Within MACE-MPA-0 (machine-learned potential), As1 Ni2 in Fm-3m (remark: without LO-TO splitting) is found to have a highest phonon wavenumber at q = 0 (without LO–TO splitting) of 241 cm^-1.
The (010) surface of Sr2MgPt2Sn3 in Cm (11.1 Å film) was studied in HSE06, where its density of states within about 0.2 eV of the Fermi energy equals 0.349 states/eV per atom.
A (11-20) slab of Co3 Cu2 Ni1 in P-6m2 (6.2 Å film) was studied in PBEsol, where its γ_surf equals 2.6 J/m2.
Ag1 Au1 In4 Yb2 in Amm2 was studied in PET-OMat-S (machine-learned potential), where its bulk modulus equals 71 GPa.
Within HSE06, CdMg2ZnS4 in C2 is found to have a calculated band gap E_g of 3.6 eV.
Within mBEEF, Be1 P2 Rb4 in R-3m (remark: doubtful: it includes the strain energy of another functional's geometry) is found to have a formation energy from the elements of -0.5 eV/atom.
Within r2SCAN+SOC, a (10-10) slab of Ge1 Mg2 in P-62m (18.5 Å film) is found to have a work function Φ of 3.7 eV.
The (001) surface of NiFe in I41/amd (12.4 Å film) was studied in HSE06, where its maximum local spin moment equals 3.409 μB.
A free-standing 2D crystal of S4 Se2 Sn3 in P-1 (1 layer) was studied in LDA, where its conduction band minimum below the vacuum level equals 5.5 eV.
A neutral Pd antisite on the Sc site in La1 Pd2 Sc1 in P4/mmm (32-atom cell) was studied in optB88-vdW, where its density of states within about 0.4 eV of the Fermi energy equals 0.814 states/eV per atom.
Within r²SCAN, Mg4 Ni1 Rh1 in P4/mmm is found to have an average volume per atom of 17 A^3/atom.
A (001) slab of ordered Ge0.25Si0.75 in Pmmn (5.5 Å film, hydrogen-capped) was studied in EV93, where its conduction band minimum below the vacuum level equals 2.9 eV.
Within PBEsol, a neutral Sr vacancy defect in Br4 Ra1 Sr1 in R-3m (24-atom cell) (remark: doubtful: the moment doesn't fit the electron count, so bands are partly filled on this k-mesh) is found to have a calculated largest energy gap near the Fermi level of 4.036 eV and a calculated energy of the lowest unoccupied state relative to the highest occupied state of 0.000 eV.
Within LDA, C substituting for N in Ti2N in P-3m1 (1 in 9) (remark: doubtful: it includes the strain energy of another functional's geometry) is found to have a substitution energy E_sub of 2.9 eV.
Within HSE06, Ir1 Mg1 Ru1 Sn1 in F-43m is found to have a density of states within about 0.4 eV of the Fermi energy of 0.234 states/eV per atom.
Within PBEsol, Si on the In site in As1 In1 S1 in P2_1/m (1 in 8) is found to have a substitution energy E_sub of 1.0 eV.
La on the W site in hexagonal WC (1 in 18) was studied in v2-sregTM (remark: doubtful: the average over energy may be far from the value at the Fermi level itself, and can even change the other way), where its density of states within about 0.4 eV of the Fermi energy equals 0.292 states/eV per atom.
Within HSE06, Ir5 Mo1 V4 in P4/mmm is found to have a calculated band gap E_g of 0.0 eV.
Experimentally, Ag1 Hg1 P1 S4 (Pc) has a band gap of 2.63 eV (optical band gap). Within r²SCAN, Ag1 Hg1 P1 S4 in Pc is found to have a calculated largest energy gap near the Fermi level of 1.850 eV and a calculated energy of the lowest unoccupied state relative to the highest occupied state of 1.850 eV.
Cd3 Se3 Te1 Zn1 in Cm was studied in PBEsol, where its mean nearest-neighbour (NN) distance of tellurium for a coordination number of 4 equals 2.732 angstrom and its mean nearest-neighbour (NN) distance of selenium for a coordination number of 4 equals 2.593 angstrom.
A (100) slab of As1 Ga3 P2 in C2/m (11.8 Å film) was studied in r2SCAN+rVV10 (remark: doubtful: it includes the strain energy of another functional's geometry), where its γ_surf equals 0.9 J/m2.
Te on the Sb site in ordered Ga0.5Al0.5Sb in C222 (6.25% Te) was studied in HSE06, where its density of states within about 0.4 eV of the Fermi energy equals 0.319 states/eV per atom.
O3 Sn2 Zn1 in Pmmn was studied in MACE-MPA-0+D3(BJ) (machine-learned potential), where its formation energy from the elements equals -1.4 eV/atom.
Within rev-vdW-DF2, Mn2 Si1 W1 in P4/mmm is found to have a calculated energy of the lowest unoccupied state relative to the highest occupied state of 0.000 eV.